Calculated properties

formula, space group, measured, method, G [GPa], elastic modulus (E) [GPa]
Ga5Cu3P2Se6, "I-43m, no. 217", -, r2SCAN+rVV10, 37, 95
chromium diboride (CrB2), "P6_3/mmc, no. 194", "CrB2 (P6/mmm): shear modulus = 175 GPa (single crystal, 300 K, rectangular parallelepiped resonance), Young's modulus = 540 GPa", DFT (r2SCAN), 216, 500
MgPo, F-43m, -, DFT (r2SCAN), 12, 31
Ti3N, "P4_2/mnm, no. 136", -, DFT (r2SCAN), 97, 244
In2AgAsS2, "I-4m2, no. 119", -, r2SCAN+rVV10, 17, 47
HfTaN3, Pnma, -, DFT (r2SCAN), 149.2, 381
W2O5I2, "C2/c, no. 15", -, r2SCAN+D4, 31, 78
NaLaRu4As4, P4mm, -, DFT (r2SCAN), 24, 68
TcBa2O3, "Immm, no. 71", -, DFT (r2SCAN), 45, 117
Ni2Sr3LiN3, "Cccm, no. 66", -, DFT (r2SCAN), 40, 102
Zn4Te3Se, "I-42m, no. 121", -, DFT (r2SCAN), 26, 68
Sn4Cr3VTi8, "P-43m, no. 215", -, DFT (r2SCAN), 54, 139